DFT-r2SCAN predicts that orthorhombic FeCoGe4 in Cmmm, #65 has a formation energy from the elements of 0.11 eV/atom. HSE06 with spin-orbit coupling where it matters, at 300 K gives Cd4BeS5 in I-4 a m*_DOS,h (HSE06) of 1.57 mₑ. the study of doping limits (r²SCAN+rVV10, against HSE06's band edges) gives MgCdSn2P4 in I-4 an n-type dopability limit below the conduction-band minimum (CBM) of 0.03 eV, a p-type Fermi level limit above E_v of 0.51 eV and a min(n-type doping limit below CBM, p-type doping limit above VBM) of 0.03 eV. When ZnTe (P63mc) is measured, the band gap is 2.3 eV (nanostructure, micro-photoluminescence of single nanowires at room temperature). evGW0 predicts that wurtzite ZnTe in P63mc has a theoretical VBM–CBM gap of 2.75 eV. G0W0 from r²SCAN predicts that rhombohedral Ba2SrTeO6 in R-3, #148 has a quasi-particle gap from single-shot GW of 6.04 eV. r²SCAN+rVV10 predicts that trigonal Nb2NiTe4 in P-3m1, #164 has a magnetic moment of 0.00 Bohr magnetons per atom. the study of adsorption in HSE06 (starting from r²SCAN's structures) gives monoclinic Zr2Nb2C3(31-1) in C2/m, #12 a DFT-HSE06 adsorption energy of atomic oxygen of -2.188 eV. r²SCAN+rVV10 predicts that cubic HfSn in P213, #198 has a magnetic moment of 0.00 Bohr magnetons per atom. DFT-r2SCAN gives the (021) surface of BaCuZn2 in Cmcm an electron work function of 2.55 eV. r²SCAN+rVV10 predicts that the (101) surface of Cd2Ge2SbAs3 in C2 has a specific surface energy of 0.68 J/m². In experiments on Mo2BC (Cmcm), the band gap is 0 eV (a metal, no gap). RPBE gives orthorhombic Mo2BC in Cmcm, #63 (compare: mixture) a DFT-RPBE band gap energy E_g of 0.00 eV. DFT-r2SCAN gives TaRh5Ga4 in P4/mmm a volume of 13.9 Å³ per atom. RPBE predicts that perovskite CaHfO3(001) has an energy of fluorine adsorption with the revised Perdew–Burke–Ernzerhof (RPBE) functional of 0.491 eV. DFT-r2SCAN gives trigonal RbCu3O2 in P-3m1, #164 a magnetic moment of 0.00 Bohr magnetons per atom. DFT-r2SCAN predicts that trigonal Ni7Cu2 in P-3m1, #164 has a formation energy from the elements of 0.01 eV/atom. r²SCAN+rVV10 gives orthorhombic YbAuSi in Imm2, #44 a magnetic moment of 0.00 Bohr magnetons per atom.